Formula; Symmetry; System; Functional; Remark; Result; measured
Ba₂NCl; R3̄m; -; vdW-DF2; without LO-TO splitting; highest Γ-point phonon frequency 348 cm-1; -
TaBiBa₂O₆; R3̄; -; revTPSS; -; median energy of optical excitations 6.473 eV; -
Zn5Se4Te; Immm; -; DFT (PBEsol); -; atomic volume 19.2 Å3/atom; -
YLaSi₂O₇; C2/m; C2 atomic arrangement with 67% mixed pairs; MN12-SX; -; calculated energy gap 6.00 eV; -
delafossite CuLaO₂; R3̄m; -; r2SCAN meta-GGA; -; atomic volume 18.1 Å3/atom; volume = 18.10 Å³/atom (diffraction)
NbYSe₄; I4₁/a; -; r2SCAN meta-GGA; -; CBM effective mass 1.05 m₀; -
Sr3V2O8; R-3m; -; r2SCAN meta-GGA; -; CBM effective mass 2.21 m₀; -
TaSi₃C₄; Amm2; -; SevenNet-0 (machine-learned potential); without LO-TO splitting; highest Γ-point phonon frequency 754 cm-1; -
HfTiNi; Pnma; -; SevenNet-l3i5 (machine-learned potential); -; lowest q = 0 optical phonon frequency ν_opt (minus sign if imaginary) 54.16 cm-1; -
IrCs₂F₅; P4/mmm; -; r2SCAN meta-GGA; -; atomic volume 22.1 Å3/atom; -
Pt3PdTe8; R-3m; -; r²SCAN+D3(BJ); -; "ρ_calc 8.882 g/cm3; average nearest-neighbor distance 2.684 Å; unit-cell edge length a 7.927 Å; cell parameter along the c axis 17.65 Å; Te-site bond length averaged over the 3 nearest neighbours 2.687 Å"; -
KRbCl₂F₁₂; R3̄; -1% biaxial strain parallel to (112̄0); HSE06 hybrid DFT; -; atomic volume 15.4 Å3/atom; -
InCoPd₂; P4/mmm; -; r2SCAN meta-GGA; -; "N(E) within ~0.2 eV of E_F 0.412 states/eV per atom; average Fermi velocity 4.634 10⁵ m/s; spin polarisation in the vicinity of the Fermi level -49.20 %; shear modulus (VRH average) 58.07 GPa; E_VRH 154.2 GPa; elastic constant C11 199.9 GPa"; -
HgAgPS₄; I4̄; -; WC; -; calculated energy gap 1.24 eV; HgAgPS4 (Pc): band gap = 2.63 eV (optical band gap)
ZrZnCu₂S₄; Pmn2₁; -; r2SCAN meta-GGA; -; heat of formation -0.96 eV/atom; -
CsTiSe2; C2/c; -2% biaxial strain in the (100) plane; HSE06 hybrid DFT; doubtful; harmonic average of the effective mass of holes over crystal directions 4.291 m₀; -
Ni₆Sc₂B; Fm3̄m; -; HSE06 hybrid DFT; -; calculated energy gap 0.00 eV; -
MgPd5Hg2; I4/mmm; -; PET-MAD-S 1.6 (machine-learned potential); -; "elastic constant C44 70.03 GPa; ν_H 0.398; longitudinal sound speed in the polycrystalline material 3.597 km s⁻¹; polycrystalline shear wave velocity 1.478 km s⁻¹; Debye temperature Θ_D from the average sound velocity 195.8 K"; -
SnAg₂Se₂Te; Cmc2₁; at 0.5 GPa; r2SCAN meta-GGA; -; calculated energy gap 0.15 eV; -
CuBi; Pmma; +2% biaxial strain in the (001) plane, other dimensions held; r²SCAN+D3(BJ); doubtful; N(E) within ~0.2 eV of E_F 0.323 states/eV per atom; -
Hf2Mn3Fe; R-3m; -; MACE-MPA-0 (machine-learned potential); -; atomic volume 14.2 Å3/atom; -
Fe₂Mn; Fmmm; +0.8% biaxial strain parallel to (001); DFT (PBEsol); -; "maximum first-shell bond length around manganese 2.414 Å; lattice strain Δd/d_0 of the (001) planes -0.572 %"; -
AlB2-type ZrB2; P6/mmm; -3% uniaxial strain along [1-100], other dimensions held; HSE06 hybrid DFT; -; "N(E) within ~0.2 eV of E_F 0.079 states/eV per atom; E_strain 18.73 meV per atom; σ_uniaxial (tensile > 0) -20.24 GPa"; -
LaAuZnSb2; P3m1; -; DFT (PBEsol); -; atomic volume 26.8 Å3/atom; -